[evGW0] CdP₂Si chalcopyrite, at the r2SCAN geometry: computed band-gap energy = 2.24 eV [experiment: band gap = 2.2 eV]
[AM05] corundum-type Ti2O3 [R-3c]: computed band-gap energy = 0.00 eV [experiment: band gap = 0.2 eV (corundum, 298 K)]
[LC-ωPBE] bromargyrite (AgBr), at the r2SCAN geometry: computed band-gap energy = 6.89 eV [experiment: band gap = 2.5 eV (powder, UV-vis diffuse reflectance)]
[HSE06 with spin-orbit coupling] B1 ClRb, at the r2SCAN+rVV10 geometry: computed band-gap energy = 6.30 eV [experiment: band gap = 8.3 eV]
[rev-vdW-DF2] Li2WO4 [R-3]: computed band-gap energy = 5.06 eV [experiment: optical gap = 3.5 eV (indirect allowed Tauc fit, UV-Vis Kubelka-Munk Tauc plot)]
[B3LYP] alpha-Fe₂O₃: computed band-gap energy = 3.34 eV [experiment: band gap = 2.2 eV (α, pure)]
[HSE] rock-salt HoN, at the r2SCAN geometry (remark: 4f levels left out): computed band-gap energy = 0.89 eV [experiment: HoN (Fm-3m): smallest direct gap = 1.48 eV (film, optical spectroscopy)]
[HSE06+D3] K3Cr2P3S12 [P21/c] (remark: it relaxed far from the starting structure): computed band-gap energy = 3.10 eV